r2SCAN+rVV10 run on tetragonal Cu₂TlAs (space group I4̄2d) finished: average volume per atom = 20.9 A^3/atom
DFT (r2SCAN) run on cubic Fe₂AlS₄ (space group Fd3̄m) finished: average volume per atom = 18.2 A^3/atom
DFT (r2SCAN) run on rhombohedral MnNi₃Al₄ (space group R3̄m) finished: average volume per atom = 14.2 A^3/atom
r2SCAN+U+rVV10 run on orthorhombic TiW₂O₇ (space group Pbam) finished: average volume per atom = 11.9 A^3/atom
r2SCAN+rVV10 run on triclinic FeIn₂SiSe₆ (space group P1̄) finished: average volume per atom = 24.4 A^3/atom
DFT (r2SCAN) run on Li4O(O2) (space group C2/m) finished: average volume per atom = 8.3 A^3/atom
DFT (r2SCAN) run on triclinic Li₄Lu₇HfTa₄O₂₃N (space group P1) finished: average volume per atom = 12.7 A^3/atom
r2SCAN+rVV10 run on CuMnOSe (space group P1) finished: average volume per atom = 15.8 A^3/atom
DFT (r2SCAN) run on triclinic SrScO (space group P1̄) finished: average volume per atom = 26.8 A^3/atom
r2SCAN+rVV10 run on BiNbO4 (space group Cmcm) finished: average volume per atom = 13.9 A^3/atom; vs expt.: BiNbO4 (P-1): volume = 13.55 Å³/atom (diffraction)
DFT (r2SCAN) run on rhombohedral Fe₃Ir₄Si (space group R3̄m) finished: average volume per atom = 13.3 A^3/atom
r2SCAN+rVV10 run on monoclinic Mg₂Sc₂Se₅ (space group C2/m) finished: average volume per atom = 22.5 A^3/atom
DFT (r2SCAN) run on TaPd2Ge3 (space group Pbam) finished: average volume per atom = 16.7 A^3/atom
r2SCAN+rVV10 run on monoclinic Au₂SbI (space group C2/m) finished: average volume per atom = 27.8 A^3/atom
DFT (r2SCAN) run on cubic ScW₂ (space group Fd3̄m) finished: average volume per atom = 18.4 A^3/atom
DFT (r2SCAN) run on hexagonal InMo₂N₃ (space group P6̄m2) finished: average volume per atom = 11.8 A^3/atom
r2SCAN+rVV10 run on rhombohedral KZr₃F₁₃ (space group R3̄m) finished: average volume per atom = 13.7 A^3/atom
r2SCAN+rVV10 run on monoclinic HfRuTe₄ (space group P2₁/m) finished: average volume per atom = 27.0 A^3/atom
r2SCAN+U+rVV10 run on orthorhombic FeSbO₄ (space group Cmmm) finished: average volume per atom = 11.0 A^3/atom
DFT (r2SCAN) run on orthorhombic Mo₂N (space group Pmmn) finished: average volume per atom = 11.9 A^3/atom; vs expt.: Mo2N (I41/amd): volume = 11.76 Å³/atom (diffraction)
DFT (r2SCAN) run on W7Ge3 (space group P-3m1) finished: average volume per atom = 18.6 A^3/atom
hybrid DFT (HSE06) run on monoclinic Ag₃W₂O₈ (space group C2/m) finished: average volume per atom = 16.4 A^3/atom
DFT (r2SCAN) run on monoclinic Sr₂O(O₃) (space group Cm) finished: average volume per atom = 15.8 A^3/atom; vs expt.: Sr2O(O3) (I4/mmm): volume = 13.76 Å³/atom (diffraction)
r2SCAN+rVV10 run on trigonal Li₃AlH₄ (space group P3̄m1), no spin finished: average volume per atom = 8.8 A^3/atom
r2SCAN+rVV10 run on rhombohedral MnS₂ (space group R3̄m) finished: average volume per atom = 18.5 A^3/atom; vs expt.: MnS2 (Pa-3): volume = 18.76 Å³/atom (diffraction)
r2SCAN+rVV10 run on triclinic CsGa₃Te₈Cl₁₂ (space group P1), no spin finished: average volume per atom = 32.4 A^3/atom
r2SCAN+rVV10 run on tetragonal BeSO₄ (space group I4̄) finished: average volume per atom = 11.3 A^3/atom; vs expt.: volume = 11.59 Å³/atom (diffraction)
DFT (r2SCAN) run on V2ZnSn2 (space group Pbcm) finished: average volume per atom = 18.0 A^3/atom
r2SCAN+U run on monoclinic Zn₇FeScO₁₀ (space group Pm) finished: average volume per atom = 11.7 A^3/atom
DFT (r2SCAN) run on tetragonal Fe₈C (space group I4/mmm) finished: average volume per atom = 11.2 A^3/atom
DFT (r2SCAN) run on orthorhombic Zn₃InGaN₄ (space group Cmc2₁) finished: average volume per atom = 12.4 A^3/atom
DFT (r2SCAN) run on rhombohedral Hf₂Mn₃Si (space group R3̄m) finished: average volume per atom = 15.1 A^3/atom